First-principles data

Calculations on CrFeCN (P3m1) (-0.8% biaxial strain in the (0001) plane) with GGA-PBEsol yield a magnetic moment of 0.56 μ_B/atom. Calculations on ThCr2Si2-type LaCo2P2 (I4/mmm) (spins ferromagnetic) with WC yield a magnetic moment of 0.17 μ_B/atom. Measurements on LaCo2P2 (I4/mmm) find a net moment of 0.184 μB/atom (at 2 K, from Arrott plots of the magnetisation, on a single crystal).